Simulation summary

[PBE0@PBE] byströmite (MgSb2O6), -1.5% biaxial strain in the (001) plane: calculated direct gap Eg,dir = 3.620 eV [expt.: unstrained MgSb2O6 (P42/mnm): band gap 4.05 eV (powder, UV-vis diffuse reflectance)]
[HSEsol] In2GaAlO6 (Cm, no. 8): calculated direct gap Eg,dir = 3.495 eV
[r²SCANh] chalcopyrite ZnSnAs2, at 1.5 GPa: calculated direct gap Eg,dir = 0.718 eV [expt.: ZnSnAs2 (chalcopyrite, I-42d) at ambient pressure: band gap 0.73 eV (300 K)]
[GFN1-xTB (tight binding)] rutile (TiO2), at 5 GPa: calculated direct gap Eg,dir = 1.479 eV [expt.: TiO2 (rutile, P42/mnm) at ambient pressure: smallest direct gap 3.2 eV]
[PBE+D3] 1T-SnSe2 (P-3m1), +1.5% shear strain between [1-100] and [11-20]: calculated direct gap Eg,dir = 0.709 eV [expt.: unstrained SnSe2 (CdI2 type, P-3m1): smallest direct gap 1.62 eV (single crystal, 300 K, forbidden direct transitions, optical absorption edge)]
[HSE06@PBE] MgCd3Se4 (Amm2, no. 38), -3% uniaxial strain along [100]: calculated direct gap Eg,dir = 1.592 eV
[GW (G0W0@PBE)] CsPbBrCl2 (P4/mmm): calculated direct gap Eg,dir = 2.877 eV [expt.: CsPbBrCl2 (alloy, Pnma): band gap 2.88 eV]
[DFT-HSE06] Hf3TiO8 (Amm2): calculated direct gap Eg,dir = 4.485 eV
[MS2] Sc2Ge2Te5 (P-3m1, no. 164), -2.4% biaxial strain in the (0001) plane: calculated direct gap Eg,dir = 0.754 eV
[DFT (LDA)] AlInSb2 (P-4m2, no. 115), +0.75% uniaxial strain along [001]: calculated direct gap Eg,dir = 0.522 eV
[PBEsol0] tetragonal SiS2, +0.75% biaxial strain in the (001) plane: calculated direct gap Eg,dir = 4.516 eV
[HSE06@PBE] Hf2SeSF4 (P4/mmm), +5.4% shear strain between [001] and [110]: calculated direct gap Eg,dir = 2.273 eV
[HSE06@PBE] WMoSe4, sheet, +0.8% biaxial strain in its plane: calculated direct gap Eg,dir = 1.925 eV
[PBE0] rutile MgF2 (P42/mnm): calculated direct gap Eg,dir = 9.977 eV [expt.: optical gap 11.8 eV (single crystal)]
[HSEsol] α-HgS: calculated direct gap Eg,dir = 2.078 eV [expt.: band gap 2.1 eV (cinnabar (alpha), direct)]
[B3PW91] CuAlTe2 (P3m1), -1% biaxial strain in the (0001) plane: calculated direct gap Eg,dir = 0.562 eV [expt.: unstrained CuAlTe2 (I-42d): band gap 2.06 eV]
[HSE06@PBE] Ge2ZrSnO6 (R3m, no. 160), at 6 GPa: calculated direct gap Eg,dir = 4.217 eV
[PBEsol0] ZrSe2 (P-3m1, no. 164): calculated direct gap Eg,dir = 2.251 eV [expt.: smallest direct gap 1.61 eV]
[HSEsol] Y3Sc2In3N8 (Pm, no. 6), +3% uniaxial strain along [010], other dimensions held: calculated direct gap Eg,dir = 2.134 eV
[GW (G0W0@PBE)] Al4TeSeS2 (P3m1, no. 156): calculated direct gap Eg,dir = 2.111 eV
[DFT-r2SCAN] ZnGaPS (R3m, no. 160), -0.5% biaxial strain in the (0001) plane: calculated direct gap Eg,dir = 2.354 eV
[DFT (LDA)] K2TaSbO6 (P4/mmm, no. 123): calculated direct gap Eg,dir = 1.012 eV
[HSE06@PBE] AlAs, +4.5% uniaxial strain along [001]: calculated direct gap Eg,dir = 2.244 eV [expt.: unstrained AlAs (zincblende, F-43m): smallest direct gap 3.14 eV (300 K, transmission)]
[GW (G0W0@PBE)] InAlAsP (Pmm2, no. 25): calculated direct gap Eg,dir = 1.677 eV